Calculated properties

We ran PBE0 on KNb3O8 (Cmcm) and found that its calculated band gap E_g is 4.97 eV. When it is measured, the band gap is 3.7 eV (powder).

When chalcopyrite CuAlSe2 is calculated with PBE0, the calculated band gap E_g is 2.93 eV. In experiments on it, the band gap is 2.67 eV (chalcopyrite).

We ran MS2 on Ba2SmInTe5 (Cmc21) and found that its volume is 36.6 Å^3/atom. When it is measured, the volume is 35.76 Å³/atom (153 K, diffraction).

When Ba4Ge3S9Cl2 (P63) is calculated with HSEsol, the calculated E_g (direct) is 3.84 eV. Experimentally, it has a band gap of 2.91 eV (hexagonal).

When AlB2-type MgB2 (P6/mmm) is calculated with r²SCAN, the volume is 9.6 Å^3/atom. Measurements on it find a volume of 9.68 Å³/atom (diffraction).

We ran r²SCAN0 on half-Heusler HfCoSb (F-43m) and found that its heat of formation is -0.56 eV/atom.

When Ba2NiWO6 (Fm-3m) is calculated with GGA-PBE, the spin magnetic moment μ_S on the nickel atom is 1.56 Bohr magnetons. Experimentally, Ba2NiWO6 (Fm-3m) has an ordered moment of 2.3 μB (perovskite, for Ni, neutron diffraction).

When B2 LaMg (Pm-3m) is calculated with AM05, the heat of formation is -0.10 eV/atom. In the lab, it shows a formation enthalpy of -4.3 kcal/mol (298 K).

When BaSn2S5 (Pccn) is calculated with r²SCANh, the lattice parameter along the a axis is 6.688 Å, the b is 10.719 Å and the c-axis lattice parameter is 11.576 Å. Experimentally, BaSn2S5 (Pccn) has a = 6.674, b = 10.607, c = 11.394 Å (293 K, diffraction, on the paper's own axes).

When scheelite SrWO4 (I41/a) is calculated with PBE0 (remark: the highest polar mode's), the ω_TO(Γ) is 818 cm⁻¹.

When CsVO3 (Pbcm) is calculated with GGA-PBE (remark: it relaxed far from the starting structure), the calculated band gap E_g is 2.97 eV. Experiment gives it an optical gap of 3.37 eV (powder, indirect, Tauc plot).

We ran HSE on YAG (Y3Al5O12) (Ia-3d) and found that its calculated band gap E_g is 6.29 eV. As measured, it has an optical gap of 6.2 eV (garnet, approximate, ultraviolet absorption).